Simulation summary

At the r2SCAN+rVV10 level, Cd1 Co6 In2 Sc3 in C2/m, monoclinic shows a formation enthalpy of -0.05 eV atom⁻¹.
At the AM05 level, CMo2 in P-3m1 (remark: without LO-TO splitting) shows a highest optical phonon frequency at Γ of 630 cm^-1.
According to PBEsol, Ti4S3O3 in C2 (remark: without LO-TO splitting) has a highest optical phonon frequency at Γ of 534 cm^-1.
According to PET-OMAD-S+D3(BJ) (machine-learned potential), ordered Zn0.5Cd0.5Se in P3m1, trigonal (3/3 superlattice) has an average lattice thermal conductivity at 300 K of 3.012 W m⁻¹ K⁻¹, a phonon thermal conductivity perpendicular to the c-axis at 300 K of 3.274 W m⁻¹ K⁻¹, a κ_ph ∥ c at 300 K of 2.490 W m⁻¹ K⁻¹ and a mean κ_lat of the monoisotopic crystal at T = 300 K of 3.069 W m⁻¹ K⁻¹.
According to r2SCAN, B1 Ba1 Cu1 Se3 in C2/m, monoclinic (P = 6 GPa) (remark: without LO-TO splitting) has a highest optical phonon frequency at Γ of 756 cm^-1.
At the SG4 level, Ag2 Cu1 W1 in P4/mmm, tetragonal (remark: doubtful) shows an average band velocity magnitude at E_F of 4.406 10⁵ m/s.
At the HSE06 level, C1 Hf3 N3 Zr1 in Pmmm, orthorhombic shows a mean density of states in a window of roughly ±0.2 eV centred on E_F of 0.240 states/eV per atom, a G_Hill of 187.6 GPa, an E_VRH of 458.0 GPa, a Poisson's ratio (Hill) of 0.221, a speed of sound (longitudinal, polycrystalline) of 6.631 km s⁻¹ and a S-wave velocity of the polycrystalline material of 3.969 km s⁻¹.
At the PBEsol level, In3 Sb1 Te4 Zn1 in P1, triclinic (remark: without LO-TO splitting) shows a highest optical phonon frequency at Γ of 188 cm^-1.
According to HSE06, Au2 Cd1 Nb1 in P4/mmm, tetragonal has a frequency of the lowest Γ-point optical mode (negative values denote imaginary frequencies) of 72.90 cm^-1.
At the HSE06 level, AgSO4 in P-1 (+1.5% biaxial strain in the (010) plane) (remark: doubtful) shows a theoretical E_gap of 1.24 eV.
According to HSEsol, Bi2 Mg4 O1 in I4/mmm, tetragonal (remark: without LO-TO splitting) has a highest optical phonon frequency at Γ of 370 cm^-1.
According to PBEsol, ordered HgSi0.25Ge0.75 in R3m, rhombohedral (at the lattice parameters of Sn4SiGe3) (remark: without LO-TO splitting) has a highest optical phonon frequency at Γ of 293 cm^-1.
According to r2SCAN, RhCuAl in P-3m1 has a volume per atom of 12.9 Å³/atom.
According to HSE06, Pb4S2SeTe in I-4m2 (at 1.5 GPa) has a lattice constant a of 6.134 Å, a c of 12.17 Å, a ρ of 7.971 g/cm³, a mean nearest-neighbour distance of 2.956 Å, a shortest bond length from Se to its first coordination sphere of 3.072 Å and a longest Se–neighbour distance in the first coordination sphere of 3.128 Å.
According to SevenNet-l3i5 (machine-learned potential), B2 Ca1 Co3 in P6/mmm, hexagonal has a C44 of 95.12 GPa, a Poisson's ratio (Hill) of 0.315, a speed of sound (longitudinal, polycrystalline) of 6.924 km s⁻¹, a S-wave velocity of the polycrystalline material of 3.601 km s⁻¹ and a θ_D from the mean sound velocity of 541.8 K.
According to SG4, wurtzite ZnS in P63mc (+2.25% shear strain between [0001] and [1-100]) (remark: without LO-TO splitting) has a highest optical phonon frequency at Γ of 336 cm^-1. In the lab, unstrained ZnS (F-43m) shows a highest zone-centre phonon of 277 cm⁻¹ (Raman scattering at room temperature).